{"formula": "PbSi₅N₈", "sg": "R3̄m", "xc": "GFN1-xTB (tight binding)", "remark": "doubtful", "directional harmonic mean hole mass ⟨1/mh*⟩⁻¹ [m₀]": 2.635}
{"formula": "GeBiInTe4", "case": "sheet", "xc": "HSEsol", "remark": "doubtful", "conduction band minimum below the vacuum level [eV]": 5.25}
{"formula": "fluorite-type cobalt disilicide", "sg": "Fm3̄m", "case": "pressurized to 6 GPa", "experiment": "CoSi2 (Fm-3m) at ambient pressure: volume 12.87 Å³/atom (diffraction)", "xc": "LAK", "V/N [Å³/atom]": 12.3}
{"formula": "Zn₄CdSSe₄", "sg": "R3m", "case": "+1.5% strain applied along the [0001] axis", "xc": "PBE", "strain energy Es [meV atom⁻¹]": 1.391, "longitudinal stress in uniaxial tension (+) or compression (−) [GPa]": 1.325}
{"formula": "YSc₂N₃", "sg": "P3̄m1", "case": "lattice fixed to that of Sc₂InN₃", "xc": "PBE", "DOS within ~0.2 eV of EF [states/eV per atom]": 0.024}
{"formula": "HfO2", "sg": "P42/nmc", "case": "at 9 GPa", "xc": "PET-OMat-S+D3(BJ) (machine-learned potential)", "lowest zone-center optical phonon frequency (negative if imaginary) [1/cm]": 115.3}
{"formula": "iron vanadate", "sg": "Cmmm", "experiment": "FeVO4 (P2/c): bulk modulus 174 GPa (high-pressure powder XRD)", "xc": "PET-OMat-S (machine-learned potential)", "K0 [GPa]": 169}
{"formula": "PtRbCsCl₆", "sg": "F4̄3m", "case": "pressurized to 2 GPa", "xc": "PBEsol", "me* [m₀]": 0.61}
{"formula": "wurtzite ZnTe", "sg": "P63mc", "experiment": "ZnTe (P63mc): band gap 2.3 eV (nanostructure, micro-photoluminescence of single nanowires at room temperature)", "xc": "HSE06@PBE", "calculated bandgap [eV]": 2.23}
{"formula": "rock-salt barium telluride", "xc": "PBE", "remark": "without LO-TO splitting", "ω_max(Γ) [1/cm]": 92}
{"formula": "NbSiP", "sg": "P4/nmm", "xc": "PET-OMat-S (machine-learned potential)", "arithmetic mean of the Voigt and Reuss shear moduli [GPa]": 108.6, "polycrystalline Young's modulus (Hill) [GPa]": 269.3, "elastic tensor component C11 [GPa]": 304.5, "elastic tensor component C12 [GPa]": 114.4, "elastic tensor component C13 [GPa]": 86.03, "elastic tensor component C33 [GPa]": 374.3}
{"formula": "SnGeSe₂", "sg": "R3̄m", "case": "under biaxial strain of +1.2% in the (0001) plane", "xc": "PBE", "strain energy Es [meV atom⁻¹]": 1.789, "average in-plane normal stress (+ tensile, − compressive) [GPa]": 1.000}
{"formula": "SnSi₁₁", "sg": "C222", "case": "under biaxial strain of +0.75% in the (001) plane", "xc": "r2SCAN", "DOS within ~0.4 eV of EF [states/eV per atom]": 0.342, "average in-plane normal stress (+ tensile, − compressive) [GPa]": 1.499}
{"formula": "MoHfCN", "sg": "P3m1", "xc": "SevenNet-l3i5 (machine-learned potential)", "remark": "without LO-TO splitting", "ω_max(Γ) [1/cm]": 758}
{"formula": "gray selenium (Se)", "case": "-2.25% strain applied along the [112̄0] axis", "experiment": "unstrained Se (P3121): volume 26.10 Å³/atom (diffraction)", "xc": "rVV10", "V/N [Å³/atom]": 26.4}
{"formula": "PdSe2", "sg": "Pa-3", "experiment": "PdSe2 (distorted pyrite-type orthorhombic, Pbca): density 6.77 g/cm³", "xc": "PBEsol", "cell length a [Å]": 6.151, "crystal density [g/cm³]": 7.546, "mean NN distance [Å]": 2.491}
{"formula": "AuAgS", "sg": "Cmcm", "xc": "MS2", "remark": "doubtful: it relaxed to a cell whose proportions differ from the given one's by over 8%", "V/N [Å³/atom]": 20.5}
{"formula": "InNaBr₄", "sg": "P3m1", "xc": "PBE+D3(BJ)", "crystal density [g/cm³]": 4.587, "mean NN distance [Å]": 2.876, "cell length a [Å]": 4.153, "length of lattice vector c [Å]": 11.09, "average nearest-neighbor distance at the 6-coordinate Na site [Å]": 2.920}
{"formula": "ZrO2", "sg": "P42/nmc", "case": "-0.8% biaxial strain in the (001) plane", "xc": "LAK", "strain energy Es [meV atom⁻¹]": 2.868, "average in-plane normal stress (+ tensile, − compressive) [GPa]": -4.528}
{"formula": "NiPtSi₂", "sg": "P4mm", "case": "+2% strain applied along the [100] axis", "xc": "rev-vdW-DF2", "DOS within ~0.2 eV of EF [states/eV per atom]": 0.271, "average vF [10⁵ m/s]": 5.560, "strain energy Es [meV atom⁻¹]": 1.340, "longitudinal stress in uniaxial tension (+) or compression (−) [GPa]": 1.526}
{"formula": "CuPSe₂", "sg": "R3m", "xc": "PBE", "remark": "doubtful", "DOS within ~0.2 eV of EF [states/eV per atom]": 0.098}
{"formula": "Cu2GaAlO4", "sg": "P-3m1", "xc": "r2SCAN", "lowest zone-center optical phonon frequency (negative if imaginary) [1/cm]": 63.27}
{"formula": "Zr2SnPtSe8", "case": "sheet", "xc": "LAK", "VBM depth below vacuum [eV]": 5.74}
{"formula": "Al₄SbAs₃", "sg": "P4̄3m", "case": "under biaxial strain of -0.75% in the (001) plane", "xc": "LDA+SOC", "strain energy Es [meV atom⁻¹]": 0.874, "average in-plane normal stress (+ tensile, − compressive) [GPa]": -0.793}
{"formula": "GeSi2O6", "sg": "C2", "case": "+0.8% uniaxial strain along [100]", "xc": "PBEsol", "me* [m₀]": 0.52}
{"formula": "BaO₆BrCl", "sg": "Cc", "case": "under biaxial strain of +2.4% in the (010) plane", "xc": "PBEsol", "V/N [Å³/atom]": 17.9}
{"formula": "Zn3InAlO6", "sg": "R3m", "case": "-2% biaxial strain in the (0001) plane", "xc": "PBEsol", "me* [m₀]": 0.24}
{"formula": "LiErH₂F₂", "sg": "R3m", "case": "pressurized to 8 GPa", "xc": "PBEsol", "cell length a [Å]": 3.677, "length of lattice vector c [Å]": 15.51, "crystal density [g/cm³]": 5.874, "mean NN distance [Å]": 2.014, "mean first-shell distance at the Er site [Å]": 2.043}
{"formula": "SnIn₂Cu₂Sb", "sg": "P4̄m2", "case": "under biaxial strain of +3% in the (001) plane", "xc": "PBE", "DOS within ~0.2 eV of EF [states/eV per atom]": 0.337}
{"formula": "Si₃P₄", "sg": "P6₃/m", "case": "pressurized to 1 GPa", "xc": "PET-OMat-S (machine-learned potential)", "V/N [Å³/atom]": 21.5}
{"formula": "Ga₂NP", "sg": "P4/mmm", "xc": "PBEsol", "enthalpy of formation [eV per atom]": 0.27}
{"formula": "cubic lithium antimonide", "case": "under biaxial strain of +1.2% in the (111) plane", "xc": "PBE", "lowest zone-center optical phonon frequency (negative if imaginary) [1/cm]": 154.5, "ε∞ (isotropic average)": 10.25, "n_avg (long-wavelength limit, mean over directions)": 3.202}